Simulation summary

orthorhombic HgCd$_{2}$SeTe$_{2}$ (No. 44)
functional: GGA-PBEsol
atomic volume: 32.4 Å³/atom

trigonal cadmium gallium tin oxide (CdGa$_{2}$SnO$_{6}$) (No. 164)
functional: CHGNet 0.3.0+D3(BJ) (machine-learned potential)
atomic volume: 12.4 Å³/atom

orthorhombic Ga$_{4}$PAs$_{3}$ (No. 42)
functional: GGA-PBEsol
atomic volume: 22.0 Å³/atom

monoclinic HfO2 (P21/c)
functional: GGA-PBE
atomic volume: 11.7 Å³/atom
measured: volume 11.53 Å³/atom (diffraction)

monoclinic Si$_{3}$GeSn$_{2}$ (No. 8)
functional: GGA-PBEsol
atomic volume: 24.8 Å³/atom

tetragonal GeSi$_{2}$ (No. 119), -1% biaxial strain in the (001) plane
functional: GFN1-xTB (tight binding)
atomic volume: 22.5 Å³/atom

tetragonal TaRuCN (No. 123)
functional: PET-MAD-S 1.6 (machine-learned potential)
atomic volume: 10.4 Å³/atom

cubic intermetallic Zr$_{3}$Al (No. 223)
functional: WC
atomic volume: 20.5 Å³/atom
measured: Zr3Al (Pm-3m): volume 21.18 Å³/atom (diffraction)

tetragonal tungsten molybdenum selenide (W$_{3}$MoSe$_{12}$) (No. 75), at 2 GPa
functional: PBE+D3(BJ)
atomic volume: 25.5 Å³/atom

L12 MgAg$_{3}$
functional: DFT-LDA
atomic volume: 16.3 Å³/atom
measured: volume 17.34 Å³/atom (diffraction)

orthorhombic HfGeTi$_{2}$O$_{8}$ (No. 25)
functional: r2SCAN+rVV10
atomic volume: 10.9 Å³/atom

CuAu-ordered InGaSb$_{2}$
functional: PET-MAD-S 1.6 (machine-learned potential)
atomic volume: 31.9 Å³/atom

LaIr3 (R-3m), at 4 GPa
functional: r²SCAN
atomic volume: 18.2 Å³/atom

rhombohedral indium gallium aluminum antimonide (In$_{2}$GaAl$_{2}$Sb$_{5}$) (No. 160), +0.5% uniaxial strain along [1-100]
functional: PBE+D3
atomic volume: 32.4 Å³/atom

TiSiC2 (P63mc), -1.6% uniaxial strain along [0001]
functional: GGA-PBEsol
atomic volume: 11.5 Å³/atom

monoclinic Sb$_{4}$AlGaN$_{6}$ (No. 8)
functional: r²SCAN
atomic volume: 18.8 Å³/atom